InSb₂Te₄ (#166) / HSE03 / calculated band gap: 0.00 eV
Na₃MoO₃F₃ (#146) / PBEsol0 / calculated band gap: 6.50 eV
Rb2InBr5 (P4/mmm) / DFT-HSE06 / calculated band gap: 2.95 eV
Mg₃Rh₂Zn₄ (#12), (0 0 1)-oriented surface, 7.7 Å film / DFT-PBEsol / calculated band gap: 0.00 eV
Sc₆PtSe₂ (#189), (10-10)-oriented surface, 19.4 Å film / DFT-HSE06 / calculated band gap: 0.00 eV
TiCr2Te6 (C2/m) / HISS / calculated band gap: 0.00 eV
ZrPtPd2 (P4/mmm) / r2SCAN-L / calculated band gap: 0.00 eV
Ba₂AuP (#225), (1 1 0)-oriented surface, 16.5 Å film / HSE03 / calculated band gap: 0.82 eV
NbGeAs (#129), (1 0 0)-oriented surface, 5.3 Å film / DFT-HSE06 / calculated band gap: 0.00 eV
LaRuNAs (#129) / MVS / calculated band gap: 0.00 eV
Ca2Pb (Pnma), (100) surface, 18.4 Å film / vdW-DF2 (remark: doubtful: the gap is so narrow that the bands may be crossed or inverted) / calculated band gap: 0.13 eV; vs measured: bulk Ca2Pb (Pnma): band gap = 0.46 eV (temperature dependence of resistivity)
TiAlN (#119), (1 0 0)-oriented surface, 6.2 Å film / DFT-r2SCAN / calculated band gap: 0.00 eV
TiV₅ (#12) / HSEsol / calculated band gap: 0.00 eV
Ti₂Ru (#63) / DFT-r2SCAN / calculated band gap: 0.00 eV
IrCo₂Al (#123), (1 1 0)-oriented surface, 9.2 Å film / DFT-HSE06 / calculated band gap: 0.00 eV
PbAl2TiO6 (C2/c) / DFT-HSE06 / calculated band gap: 4.90 eV
magnesium sesquicarbide (Mg₂C₃) (#12), (0 1 0)-oriented surface, 7.0 Å film / DFT-r2SCAN / calculated band gap: 1.95 eV
CeCoC₂ (#9), (0 1 0)-oriented surface, 13.0 Å film / DFT-HSE06 / calculated band gap: 0.00 eV
TaMoCo5Al (Amm2) / DFT-HSE06 / calculated band gap: 0.00 eV
TaNb₂W₃ (#123), (1 1 0)-oriented surface, 9.1 Å film / vdW-DF-cx / calculated band gap: 0.00 eV
ScPb₂BiO₆ (#14) / DFT (LDA) / calculated band gap: 1.23 eV
MgScRhPd (#216) / HISS / calculated band gap: 0.00 eV
Sn₂Ge₃Se₂Te₃ (#160) / DFT-HSE06 / calculated band gap: 0.38 eV
α-V2O5 (Pmmn), (100) surface, 5.3 Å film / r2SCAN+D3(BJ)-ATM / calculated band gap: 2.75 eV; vs measured: bulk V2O5 (orthorhombic layered (Pmmn)): optical gap = 2.3 eV (single crystal, 300 K, transmission EELS)